DFT results

DFT-PBE gives Se on the I site (Se(I)) in ordered Rb0.75Cs0.25Cl0.75I0.25 (Pm-3m, no. 221) (1 out of 4) a total magnetic moment per cell of 0.998 Bohr magnetons and a largest single-site spin moment (m_max) of 0.486 Bohr magnetons.

DFT-PBE gives a slab model of the (100) surface of Mg1 O3 Si1 (approximately 12 Å thick, indexed in the unit cell of the ordered structure) an ionisation energy of 7.70 eV.

MACE-MPA-0+D3(BJ) (machine-learned potential) predicts that Ge2 N4 Si1 (P2_1/m, no. 11) has a mean atomic volume of 11.7 Å³ per atom.

DFT-PBE gives V substituting for Ti in TiSiO4 (Pnc2) (1 in 4) a lattice parameter along the a axis of 4.769 Å, a lattice constant b of 4.377 Å, a c of 5.213 Å, a mean dopant-site bond length (CN = 6) of 1.942 Å and a per-atom volume change ΔV/V0 of -0.619 %.

SevenNet-l3i5 (machine-learned potential) predicts that neutral antisite Sb on the Bi sublattice (Sb(Bi)) in Bi2 Ge1 Sb2 Te7 (P-3m1, no. 164) (vs. pure elements, 36 atoms/cell) (remark: doubtful: it includes the strain energy of another functional's geometry) has an E_f of 0.21 eV.

HSEsol gives a neutral Sb vacancy (V(Sb)) in ordered InSb0.5As0.5 (P-4m2, no. 115) (biaxially strained by +2% in the (001) plane, cell of 32 atoms) (remark: doubtful: the step to a band edge, which was taken from another method's bands, may not hold here) a calculated energy gap between occupied and unoccupied states of 0.000 eV.

DFT-PBE predicts that the Ag1 Al1 Te2 (11-20) surface (P3m1, no. 156) (4.4-Å-thick slab) has an ionisation energy of 5.55 eV.

DFT-PBE gives alpha-quartz SiO2 (P3_121, no. 152) a mean atomic volume of 12.6 Å³ per atom. In the lab, it shows a volume of 12.57 Å³/atom (diffraction).

revPBE+D3(BJ) gives the Cl1 H1 Li2 (10-10) surface (R-3m, no. 166) (6.7-Å-thick slab) a conduction band minimum below the vacuum level of 1.65 eV.

DFT (LDA) gives the ordered PbS0.5Te0.5 (11-20) surface (R-3m, no. 166) (8.7-Å-thick slab) a conduction band minimum below the vacuum level of 3.83 eV.

DFT-PBE predicts that TiGeSi2N4O2 (P1) has an enthalpy of formation of -1.38 eV atom⁻¹.

DFT (r2SCAN) predicts that the (001) surface of ScAu2 (I4/mmm) (13.2 Å film) has a density of states within about 0.2 eV of the Fermi energy of 0.693 states/eV per atom.